Al<sub>4</sub>Ga<sub>3</sub>InN<sub>8</sub> (P3m1, no. 156) was studied in DFT-r2SCAN (remark: without LO-TO splitting), where its highest zone-center phonon frequency equals 843 cm-1. Within DFT-r2SCAN, In<sub>6</sub>PSb<sub>5</sub> (P3m1, no. 156) (remark: without LO-TO splitting) is found to have a highest zone-center phonon frequency of 298 cm-1. Within DFT-r2SCAN, MgCdSnS3 (P3m1) (+1% biaxial strain in the (11-20) plane) (remark: without LO-TO splitting) is found to have a highest zone-center phonon frequency of 294 cm-1. Ga<sub>3</sub>InP<sub>2</sub>Sb<sub>2</sub> (P3m1, no. 156) ((0001) in-plane biaxial strain of +3%) was studied in DFT-PBEsol (remark: without LO-TO splitting), where its highest zone-center phonon frequency equals 332 cm-1. Na<sub>3</sub>TeO<sub>3</sub>F<sub>3</sub> (R3, no. 146) was studied in DFT-PBEsol (remark: without LO-TO splitting), where its highest zone-center phonon frequency equals 761 cm-1. Within Stillinger-Weber (force field), Hg<sub>6</sub>S<sub>2</sub>Te<sub>3</sub>Se (Cm, no. 8) (remark: without LO-TO splitting) is found to have a highest zone-center phonon frequency of 325 cm-1. AgPt<sub>2</sub>Ir (Pmmm, no. 47) (fixed IrPt<sub>2</sub>Cu cell) was studied in PET-OMat-S (machine-learned potential) (remark: without LO-TO splitting), where its highest zone-center phonon frequency equals 231 cm-1. CoNi2Ga (P4/mmm) was studied in MACE-MPA-0 (machine-learned potential) (remark: without LO-TO splitting), where its highest zone-center phonon frequency equals 249 cm-1. AlGa<sub>2</sub>As<sub>3</sub> (P3m1, no. 156) (under 1 GPa pressure) was studied in DFT-r2SCAN (remark: without LO-TO splitting), where its highest zone-center phonon frequency equals 378 cm-1. Within DFT-HSE06, L12 InAg<sub>3</sub> (under +3.6% shear between [110] and [001]) (remark: without LO-TO splitting) is found to have a highest zone-center phonon frequency of 148 cm-1. BaPtZnIn (R3m) was studied in DFT-PBEsol (remark: without LO-TO splitting), where its highest zone-center phonon frequency equals 188 cm-1. BiSn<sub>3</sub>Al<sub>2</sub>Au<sub>4</sub>Sb<sub>2</sub> (I-42m, no. 121) was studied in DFT-PBEsol (remark: without LO-TO splitting), where its highest zone-center phonon frequency equals 209 cm-1. Within DFT-PBEsol, InPtY<sub>2</sub> (P4/mmm, no. 123) (remark: without LO-TO splitting) is found to have a highest zone-center phonon frequency of 181 cm-1. tetraphosphorus triselenide (P<sub>4</sub>Se<sub>3</sub>) (R-3m, no. 166) was studied in rVV10 (remark: without LO-TO splitting), where its highest zone-center phonon frequency equals 410 cm-1. Within r2SCAN+D3(BJ), GaSF (R3m, no. 160) (under 2 GPa pressure) (remark: without LO-TO splitting) is found to have a highest zone-center phonon frequency of 648 cm-1. CuCo<sub>4</sub>Y<sub>5</sub> (P4/mmm, no. 123) was studied in DFT-PBEsol (remark: without LO-TO splitting), where its highest zone-center phonon frequency equals 209 cm-1. PbGe2Si5 (Cm) was studied in PET-MAD-S 1.6 (machine-learned potential) (remark: without LO-TO splitting), where its highest zone-center phonon frequency equals 494 cm-1. Within DFT-PBEsol, In2AlPAs2 (P3m1) (remark: without LO-TO splitting) is found to have a highest zone-center phonon frequency of 356 cm-1. Within DFT (LDA), SnSiO<sub>4</sub> (Pnc2, no. 30) (remark: without LO-TO splitting) is found to have a highest zone-center phonon frequency of 840 cm-1. Within rVV10, Bi<sub>2</sub>Se<sub>2</sub>IBr (Pm, no. 6) (+2.4% [001] uniaxial strain) (remark: without LO-TO splitting) is found to have a highest zone-center phonon frequency of 164 cm-1. Within PET-MAD-S 1.6 (machine-learned potential), GeSi<sub>6</sub>C (P3m1, no. 156) (remark: without LO-TO splitting) is found to have a highest zone-center phonon frequency of 666 cm-1. SnGeSi<sub>4</sub> (I-4m2, no. 119) was studied in DFT-PBEsol (remark: without LO-TO splitting), where its highest zone-center phonon frequency equals 462 cm-1. Within PET-OMat-S (machine-learned potential), monteponite (cadmium oxide) (remark: without LO-TO splitting) is found to have a highest zone-center phonon frequency of 232 cm-1. Experiment gives it a highest zone-centre phonon of 262 cm⁻¹ (rocksalt, infrared measurements). Cu<sub>2</sub>SrTe<sub>2</sub> (I4/mmm, no. 139) (-1.2% [100] uniaxial strain) was studied in rev-vdW-DF2 (remark: without LO-TO splitting), where its highest zone-center phonon frequency equals 144 cm-1. Within DFT-HSE06, CaSrBa<sub>2</sub>S<sub>4</sub> (P2/m, no. 10) (+1.5% [100] uniaxial strain) (remark: without LO-TO splitting) is found to have a highest zone-center phonon frequency of 249 cm-1. NaGaP2Se3S3 (P1) was studied in r2SCAN+D3(BJ) (remark: without LO-TO splitting), where its highest zone-center phonon frequency equals 556 cm-1. Mn<sub>2</sub>LuSi<sub>2</sub> (I4/mmm, no. 139) was studied in DFT-r2SCAN (remark: doubtful; without LO-TO splitting), where its highest zone-center phonon frequency equals 396 cm-1. Ag<sub>3</sub>LiI<sub>4</sub> (I-42m, no. 121) ((001) in-plane biaxial strain of +2%) was studied in DFT-PBEsol (remark: without LO-TO splitting), where its highest zone-center phonon frequency equals 272 cm-1. Within Stillinger-Weber (force field), Zn<sub>5</sub>CdSe<sub>3</sub>Te<sub>3</sub> (P3m1, no. 156) (remark: without LO-TO splitting) is found to have a highest zone-center phonon frequency of 316 cm-1. Within PET-OMat-S (machine-learned potential), HfSc<sub>2</sub>N (Immm, no. 71) (+2.4% biaxial (001) strain at constant perpendicular cell length) (remark: without LO-TO splitting) is found to have a highest zone-center phonon frequency of 467 cm-1. AlB<sub>2</sub>Sb<sub>3</sub> (P3m1, no. 156) was studied in PET-MAD-S 1.6 (machine-learned potential) (remark: without LO-TO splitting), where its highest zone-center phonon frequency equals 590 cm-1. Within DFT-r2SCAN, Zr3Sn (Cmcm) (remark: without LO-TO splitting) is found to have a highest zone-center phonon frequency of 205 cm-1.